Computed values

Task: estimate the HSE06 result for SnRbCsBr₆ (F-43m).
Answer: computed band-gap energy 2.44 eV

Task: estimate the GGA-PBE result for LuLaO₃ (P3m1) (at p = 8 GPa).
Answer: relative volume change -5.751 %

Q: What does HSEsol give for a sheet of Bi2SbAsSe3Te3?
A: The computed band-gap energy is 1.07 eV.

Task: estimate the GLLB-SC result for B3 AlP.
Answer: computed band-gap energy 2.77 eV
Measurements on it find a band gap of 2.45 eV (300 K, indirect absorption edge).

Task: estimate the LDA result for FeCoNi (P3m1) (-2% uniaxial strain along [0001]).
Answer: magnetic moment per atom 1.31 μB/atom
As measured, unstrained Fe0.333Co0.333Ni0.333 (alloy, Fm-3m) has a saturation moment per atom of 1.702 μB (5 K, SQUID magnetometry).

Task: estimate the GGA-PBE result for MgNa₂C₂O₆ (R-3) (at p = 5 GPa) (remark: doubtful).
Answer: hole eff. mass (directional harmonic avg.) 6.220 m_0

Task: estimate the PET-MAD-S 1.6+D3(BJ) (machine-learned potential) result for Y2Sc3Al2N7 (R3m).
Answer: lowest optical-branch frequency at the BZ center (negative for an imaginary mode) 90.16 cm-1

Q: What does SevenNet-0 (machine-learned potential) give for Ni₂PdAgSi₄ (Pm) (remark: doubtful: it relaxed to a cell whose proportions differ from the given one's by over 8%)?
A: The lowest optical-branch frequency at the BZ center (negative for an imaginary mode) is 73.32 cm-1.

Task: estimate the GGA-PBE result for rutile WO₂ (remark: without LO-TO splitting).
Answer: maximum zone-center phonon frequency (no LO-TO splitting) 696 cm-1

Q: What does HSE06 give for BiInSeTe₂ (R3m)?
A: The computed smallest direct gap is 0.775 eV.

Task: estimate the GGA-PBEsol result for TlBiSe2 (R-3m).
Answer: average volume per atom 28.8 Å^3/atom

Task: estimate the PBE+D3(BJ) result for AgInCl4 (C2/m) (+1.5% biaxial strain in the (100) plane).
Answer: ε(0) 7.5

Q: What does HSE06@PBE give for demicheleite-(Br) (BiSBr) ([010] axis strained uniaxially by +1.2%)?
A: The computed smallest direct gap is 2.769 eV.
Measurements on BiSBr (Pnma) find a smallest direct gap of 2.25 eV (nanostructure, optical absorption).

Q: What does GGA-PBEsol give for ScZrH4 (R-3m)?
A: The average DOS within approximately ±0.2 eV of the Fermi level is 0.252 states/eV per atom.

Task: estimate the GGA-PBE result for GaInSc₂O₆ (P-3m1) ([0001] axis strained uniaxially by +0.75%).
Answer: mean transverse strain ε_trans -0.129 %

Task: estimate the rev-vdW-DF2 result for rhombohedral WS₂ (at p = 0.5 GPa).
Answer: computed smallest direct gap 1.898 eV
In experiments on WS2 (3R, R3m) at ambient pressure, the smallest direct gap is 2.06 eV (77 K, A exciton transition energy, exciton binding not added).

Q: What does GGA-PBE give for a sheet of PbSe?
A: The computed band-gap energy is 1.26 eV.

Q: What does optB88-vdW give for ZnHgMg₂S₄ (P4mm)?
A: The average DOS within approximately ±0.2 eV of the Fermi level is 0.083 states/eV per atom.

Task: estimate the PBEsol+D3 result for Ga₄N₃As (Pmm2) (+0.75% [010]/[100] shear strain).
Answer: average DOS within approximately ±0.2 eV of the Fermi level 0.087 states/eV per atom

Q: What does WC give for Ni₃Pd₃GeSi₂ (P-6) (remark: doubtful: it includes the strain energy of another functional's geometry)?
A: The ΔHf is -0.60 eV per atom.

Q: What does r²SCAN give for MgCd₆SeTe₆ (Cm)?
A: The volumetric mass density is 5.376 g cm⁻³, the avg. NN distance rNN is 2.775 angstrom, the a is 19.93 angstrom, the lattice constant b is 4.592 angstrom, the cell parameter along the c axis is 11.22 angstrom and the β (conventional cell) is 111.9 degrees.

Task: estimate the PET-OMAD-S (machine-learned potential) result for AlGa₃O₆ (R3) (-1.5% (0001) biaxial strain).
Answer: E(ε) − E(0) 6.388 meV per atom and mean biaxial stress (tension positive) -7.242 GPa

Q: What does r²SCAN give for W₂Fe₂Ca₃O₁₂ (Pm)?
A: The magnetic moment per atom is 0.00 μB/atom.

Task: estimate the MACE-MPA-0 (machine-learned potential) result for Zn₂HgSSe₂ (Imm2).
Answer: lowest optical-branch frequency at the BZ center (negative for an imaginary mode) 30.52 cm-1